Simulation summary

GGA-PBEsol gives ordered Sc2RuIn0.5Al0.5 [Pmmm] a calculated VBM–CBM gap of 0.00 eV.
GGA-PBEsol predicts that LaNi2Si (lanthanum nickel silicide) [R-3m] (applied [0001]–[11-20] shear of +2.25%) has a calculated VBM–CBM gap of 0.00 eV.
r²SCAN gives antifluorite Ca2Ge a VRH Poisson's ratio of 0.214, a polycrystalline longitudinal sound velocity of 5.190 km s⁻¹, a transverse elastic wave velocity in the polycrystal of 3.131 km s⁻¹ and a θD from the mean sound velocity of 329.0 K.
PET-MAD-S 1.6 (machine-learned potential) gives ordered AlP0.5As0.5 [P-4m2] (biaxial ε∥ = +2.4%, (001) plane) a cell volume per atom of 22.2 A^3/atom.
GGA-PBEsol predicts that ZrSiO4 [C2/m] has a mean bond length between the Zr site and its 6 nearest neighbours of 2.104 angstrom.
PET-OMat-S (machine-learned potential) predicts that Ga7P3Sb4 [Imm2] has a formation energy from the elements of -0.20 eV atom⁻¹.
MACE-MPA-0 (machine-learned potential) gives La [Im-3m] (external pressure of 4 GPa) a cell volume per atom of 32.4 A^3/atom. Experiment gives La (Fm-3m) at ambient pressure a volume of 37.03 Å³/atom (diffraction).
r²SCAN gives Co6Cd2CN [P4/mmm] a total magnetic moment per atom of 0.92 μB per atom.
HSE06@PBE gives K2NaCl3 (potassium sodium chloride) [P-3m1] (P3m1 ordering, 17% unlike pairs) a calculated VBM–CBM gap of 6.12 eV.
GGA-PBEsol gives ordered Zr0.5Ti0.5N [P4/mmm] (external pressure of 6 GPa) a lowest optical-branch frequency at the BZ center (negative for an imaginary mode) of 231.2 cm⁻¹.
GGA-PBEsol gives the Sr-Zr-Pt-Bi compound SrZrPt2Bi2 [R3m] (biaxial ε∥ = +0.75%, (0001) plane) a DOS within ~0.2 eV of EF of 0.126 states/eV per atom, a strain energy per atom of 1.213 meV/atom and an avg. in-plane stress (+ = tension) of 1.095 GPa.
GGA-PBEsol gives IrSi (iridium silicide) [Pm-3m] (external pressure of 1.5 GPa) (remark: without LO-TO splitting) a highest phonon wavenumber at q = 0 (without LO–TO splitting) of 198 cm⁻¹.
PW91 gives the Mg-Al compound MgAl [R-3m] (remark: doubtful) a mean carrier speed at the Fermi energy of 11.99 10⁵ m/s.
PBE0@PBE predicts that ordered Mg0.5Zn0.5O [P3m1] (biaxial ε∥ = +1%, (0001) plane) has a calculated VBM–CBM gap of 4.09 eV. Experiment gives Mg0.5Zn0.5O (alloy) a band gap of 4.5 eV (film, metastable solid solution).
revPBE gives Zn5Sb (zinc antimonide) [R32] a DOS within ~0.2 eV of EF of 0.282 states/eV per atom.
GGA-PBE gives BaHfAsBi [R3m] (cell parameters taken from BaHfSbBi) a DOS within ~0.2 eV of EF of 0.265 states/eV per atom and a mean carrier speed at the Fermi energy of 4.936 10⁵ m/s.
GGA-PBE predicts that B2 CaCd [Pm-3m] has a DOS within ~0.2 eV of EF of 0.676 states/eV per atom and a mean carrier speed at the Fermi energy of 6.890 10⁵ m/s.
vdW-DF-cx predicts that ordered HfS0.5Se0.75Te0.75 [P3m1] (remark: doubtful) has a DOS within ~0.4 eV of EF of 0.187 states/eV per atom.
GGA-PBEsol gives the Pt-Au compound PtAu [R-3m] (biaxial ε∥ = -0.8%, (0001) plane) a lattice parameter a of 2.795 angstrom, a c of 14.19 angstrom, a density of 20.35 g/cm^3, an average nearest-neighbor distance of 2.795 angstrom, a smallest first-neighbour distance of gold of 2.795 angstrom and a longest Au bond length in the first coordination shell of 2.863 angstrom.
HSE06 predicts that Pb2SSe [P4/nmm] (+1.5% shear strain between [100] and [001]) has a calculated min. direct gap of 0.807 eV. Experimentally, unstrained PbS0.5Se0.5 (alloy, Fm-3m) has a band gap of 0.33 eV (300 K).
r²SCAN predicts that RuTiCN [P6_3mc] has a cell volume per atom of 10.7 A^3/atom.
rVV10 gives Ge2Sc2Te5 [P-3m1] a lattice parameter a of 4.234 angstrom, a c of 17.25 angstrom, a density of 5.414 g/cm^3, an average nearest-neighbor distance of 2.957 angstrom, a smallest first-neighbour distance of germanium of 3.015 angstrom and a longest Ge bond length in the first coordination shell of 3.044 angstrom.
WC gives Pt2GaSb (platinum gallium antimonide) [Pmn2_1] ((001) plane strained biaxially by +2.4%, remaining dimensions unchanged) a DOS within ~0.2 eV of EF of 0.290 states/eV per atom, a strain energy per atom of 20.39 meV/atom and an avg. in-plane stress (+ = tension) of 7.074 GPa.
AM05 gives SrPbO3 [Pm-3m] a polycrystalline longitudinal sound velocity of 5.264 km s⁻¹, a transverse elastic wave velocity in the polycrystal of 2.944 km s⁻¹ and a θD from the mean sound velocity of 391.2 K.